Computed values

Within DFT (PBE), Ba$_2$Zn$_3$O$_5$ in Immm, No. 71 (at 4 gigapascals) is found to have a volume of 14.3 Å³/atom.

W$_2$Ta$_2$S$_5$Se$_3$ in P3m1, No. 156 was studied in PBE+D3(BJ), where its density of states within about 0.4 eV of the Fermi level equals 0.347 states/eV per atom.

In$_4$BrClI$_2$ in Cm, No. 8 (at 1.5 gigapascals) was studied in HSE06 hybrid DFT, where its computed band gap equals 1.07 eV.

Within SevenNet-l3i5 (machine-learned potential), SnSb$_2$Se$_2$Te$_2$ in R3m, No. 160 (remark: doubtful: it includes the strain energy of another functional's geometry) is found to have a formation energy of -0.24 eV/atom.

YNbSe$_4$ in P-4m2, No. 115 was studied in DFT (PBEsol), where its lattice constant a equals 4.563 Å, its lattice constant c equals 6.804 Å, its density equals 5.833 g/cm³ and its mean distance to the nearest neighbour equals 2.684 Å.

IrCo$_3$Si$_4$ in R3, No. 146 (+3% [0001]/[1-100] shear strain) was studied in MACE-MPA-0 (machine-learned potential), where its energy relative to the unstrained cell equals 3.785 meV/atom and its shear stress equals 3.539 GPa.

Co$_2$AgAl$_3$ in Cm, No. 8 was studied in WC (remark: doubtful: it includes the strain energy of another functional's geometry), where its formation energy equals -0.24 eV/atom.

CoO in R3m, No. 160 (biaxial ε$_∥$ = -1%, (0001) plane) was studied in PBE+U, where its computed band gap equals 0.87 eV.

Within SevenNet-0+D3(BJ) (machine-learned potential), MgCd$_2$ZnSe$_4$ in P3m1, No. 156 (remark: without LO-TO splitting) is found to have a highest zone-center phonon frequency of 281 cm-1.

A freestanding sheet of BiSbS$_3$ was studied in DFT-LDA, where its electron affinity equals 5.45 eV.

MoCo$_2$Al in Fm-3m, No. 225 was studied in r2SCAN+rVV10 (remark: doubtful), where its volume equals 12.5 Å³/atom.

ordered W$_{0.5}$Mo$_{0.5}$O$_3$ in Cmmm, No. 65 was studied in AM05 (remark: doubtful: the gap is so narrow that the bands may be crossed or inverted), where its computed smallest direct gap equals 0.099 eV.

Within HSE06 hybrid DFT, Ba$_2$TiMnO$_6$ in P4/mmm, No. 123 (remark: not the ground state) is found to have a net magnetic moment of 0.30 μB/atom.

Ca$_2$CuFeO$_4$ in P4/mmm, No. 123 was studied in DFT (PBE), where its density of states within about 0.2 eV of the Fermi level equals 0.395 states/eV per atom, its spin polarisation near the Fermi level equals -53.46 % and its largest spin moment on one atom equals 2.616 μB.

SrPbCl$_4$ in R-3m, No. 166 (uniaxially strained by +3% along [11-20]) was studied in PET-MAD-S 1.6 (machine-learned potential), where its energy relative to the unstrained cell equals 2.377 meV/atom and its uniaxial stress, positive in tension equals 0.888 GPa.

Measurements on Pd3Sn (Pm-3m) find a volume of 15.61 Å³/atom (diffraction). L12 Pd$_3$Sn in Pm-3m, No. 221 was studied in rev-vdW-DF2, where its volume equals 16.1 Å³/atom.

Ga$_3$AlPAs$_3$ in Cm, No. 8 (biaxial ε$_∥$ = +1.6%, (010) plane) was studied in DFT (PBEsol), where its hole mass (harmonic mean over directions) equals 0.127 m_e, its energy relative to the unstrained cell equals 5.250 meV/atom and its mean in-plane stress, positive in tension equals 2.445 GPa.

Within PBE+D3(BJ), ordered AlSe$_{0.5}$S$_{0.5}$ in P-6m2, No. 187 is found to have a mean electron effective mass of 0.50 m_e.

Within HSE06@PBE, KGaSe$_2$ in I-42d, No. 122 (biaxial ε$_∥$ = +0.8%, (001) plane) is found to have a computed band gap of 2.54 eV.

Within DFT (PBEsol), Mn$_2$NiGaN in P4/mmm, No. 123 (+5.4% [001]/[100] shear strain) is found to have a mean distance to the nearest neighbour of 2.016 Å, a shortest distance from N to its first shell of neighbours of 1.857 Å and a longest distance from N to its first shell of neighbours of 1.914 Å.

Si$_3$GeSn$_2$ in I-4m2, No. 119 (+2.25% [001]/[110] shear strain) was studied in HSE06@PBE, where its computed band gap equals 0.72 eV.

Within PW91, InBi in P6$_3$/mmc, No. 194 (remark: doubtful: it includes the strain energy of another functional's geometry) is found to have a formation energy of 0.08 eV/atom.

Within DFT (PBE), SnZn$_2$Te$_3$ in I4/mmm, No. 139 is found to have a formation energy of -0.17 eV/atom.

Within DFT (PBEsol), Ba$_2$ZrTe$_4$ in I4/mmm, No. 139 (under biaxial strain of -2.4% in the (001) plane, other dimensions fixed) is found to have a computed band gap of 0.00 eV.

When unstrained ZnCO3 (smithsonite, R-3c) is measured, a = 4.653 Å and the density is 4.43 g/cm³ (X-ray density). smithsonite (ZnCO$_3$) (biaxial ε$_∥$ = +1%, (0001) plane) was studied in DFT (PBEsol), where its lattice constant a equals 4.712 Å, its lattice constant c equals 14.73 Å, its density equals 4.412 g/cm³, its mean distance to the nearest neighbour equals 1.460 Å, its shortest distance from Zn to its first shell of neighbours equals 2.117 Å and its longest distance from Zn to its first shell of neighbours equals 2.117 Å.

HfSiGe$_2$ in P-4m2, No. 115 was studied in r2SCAN meta-GGA, where its formation energy equals 0.35 eV/atom.

HfSiC$_2$ in P3m1, No. 156 (under biaxial strain of -1.5% in the (11-20) plane, other dimensions fixed) was studied in DFT (PBE), where its lowest optical phonon at the zone centre (negative if imaginary) equals 22.23 cm⁻¹.

SbAgF$_4$ in R-3m, No. 166 was studied in DFT (PBE), where its volume equals 15.8 Å³/atom.

Within DFT (PBE), InBSb$_2$ in P-4m2, No. 115 (biaxial ε$_∥$ = +1%, (001) plane) is found to have a lowest optical phonon at the zone centre (negative if imaginary) of 44.77 cm⁻¹.

Within DFT-LDA, Pb$_2$ZrSnO$_6$ in R3m, No. 160 is found to have a mean electron effective mass of 0.34 m_e.

As measured, unstrained SrO (Fm-3m) has a volume of 14.99 Å³/atom (diffraction). rock salt SrO (uniaxially strained by -1% along [001]) was studied in DFT (PBEsol), where its volume equals 16.8 Å³/atom.

As measured, unstrained CoPd (phase not stated) has a saturation moment per atom of 1.16 μB. Within RPBE, CoPd in P-6m2, No. 187 (uniaxially strained by -1.2% along [11-20]) is found to have a net magnetic moment of 1.11 μB/atom.